Computed values

GGA-PBEsol predicts that Ir3Pt2Ni (C2/m) has a D(E) averaged from about 0.2 eV below to about 0.2 eV above EF of 1.343 states/eV per atom, a Hill shear modulus of 152.5 GPa, a Hill-averaged Young's modulus of 395.6 GPa, a Voigt-Reuss-Hill Poisson ratio ν_VRH of 0.297, a longitudinal sound velocity vl (polycrystalline) of 5.077 km s⁻¹ and a polycrystalline transverse sound velocity of 2.727 km s⁻¹.
r²SCAN predicts that V₅MnSi₂ (P4̄m2) (ε_[001] = +0.75%, uniaxial) has a D(E) averaged from about 0.2 eV below to about 0.2 eV above EF of 0.605 states/eV per atom, a strain energy per atom of 0.866 meV atom⁻¹ and a uniaxial stress (tension positive) of 3.119 GPa.
vdW-DF-C09 gives Co4AgRu5 (P4/mmm) (+2% uniaxial strain along [100]) (remark: doubtful) a net magnetic moment μ of 0.4 μB per atom.
HSE06@PBE gives MgCdMo₂O₈ (P2) a computed smallest direct gap of 4.188 eV.
GGA-PBEsol predicts that MgPt5Al2 (I4/mmm) has an E_f of -0.9 eV per atom.
rev-vdW-DF2 predicts that cadmium germanium phosphide (Amm2) (remark: doubtful: it includes the strain energy of another functional's geometry) has a total energy with respect to the I4̄2d-ordered phase of 110.5 meV atom⁻¹.
GGA-PBEsol gives MgCd₂Zn₄Te₇ (R3m) (at 4 GPa) an effective mass of electrons of 0.10 mₑ.
HSE06+BSE gives carbon disulfide (Cmce) an optical transition energy (median) of 7.111 eV.
GAM gives K₂MgCoH₆ (P3̄m1) (at 2.5 GPa) a D(E) averaged from about 0.2 eV below to about 0.2 eV above EF of 0.321 states/eV per atom.
OFR2 gives In₃S₄ (P4̄3m) a D(E) averaged from about 0.2 eV below to about 0.2 eV above EF of 0.336 states/eV per atom and a relative total energy (Fd3̄m phase taken as zero) of 72.31 meV atom⁻¹.
AM05 predicts that Cd2Zn2SeTe3 (P-4m2) (remark: doubtful: it includes the strain energy of another functional's geometry) has an E_f of -0.4 eV per atom.
rev-vdW-DF2 gives nitrogen (Immm) (at 4.5 GPa) a computed bandgap energy of 6.0 eV. In the lab, N2 (Pa-3) shows an optical gap of 8.5 eV (film, 6 K, VUV absorption).
MACE-MPA-0 (machine-learned potential) gives Al₂BN₂As (P3m1) an elastic stiffness constant C11 of -316.7 GPa, an elastic stiffness constant C12 of 613.6 GPa, an elastic stiffness constant C13 of 62.32 GPa, an elastic stiffness constant C33 of 190.3 GPa and an elastic stiffness constant C44 of 13.51 GPa.
GGA-PBEsol predicts that NaCdF₃ (R3c) has a density ρ of 4.463 g/cm³, a mean nearest-neighbour distance of 2.211 Å, a unit cell dimension a of 5.744 Å and an average distance from the Cd site to its 6 nearest neighbors of 2.234 Å.
rev-vdW-DF2 predicts that W₂MoTe₆ (C2/m) has a volume of 26 Å³ per atom.
vdW-DF-C09 gives Ag₇In (Fm3̄m) a volume of 17 Å³ per atom.
B3LYP predicts that carbon tetrabromide (C2/c) has a computed bandgap energy of 4.3 eV.
HSE gives AuCuGaAl (F4̄3m) (lattice parameters set to NiCuGaAl values) a computed bandgap energy of 0.0 eV.
GGA-PBEsol gives Hg₃SnS₄ (Pm3̄m) (lattice parameters set to Pb₃SnS₄ values) a bulk modulus K of 26 GPa.
MACE-MPA-0 (machine-learned potential) predicts that Sc₄AsS₄ (C2/m) has a volume of 21 Å³ per atom.
r²SCAN predicts that LiAuSe (Cmcm) has an effective mass of electrons of 0.41 mₑ.
r2SCAN+D3(BJ) predicts that InGaS₃ (Cmc2₁) (ε_[001] = -0.5%, uniaxial) has a hole effective mass (harmonic mean over directions) of 0.807 mₑ, a strain energy per atom of 0.225 meV atom⁻¹ and a uniaxial stress (tension positive) of -0.595 GPa.
r2SCAN+rVV10 gives Sc₂InSe (R3m) (remark: doubtful: it includes the strain energy of another functional's geometry) an E_f of -1.1 eV per atom.
r2SCAN+D3(BJ) predicts that C₂₂H₁₄N₂O₂S (C2/c) (biaxial ε∥ = -0.8%, (100) plane) has a volume of 10 Å³ per atom. Measurements on unstrained C22H14N2O2S (C2/c) find a volume of 10.67 Å³/atom (293 K, diffraction).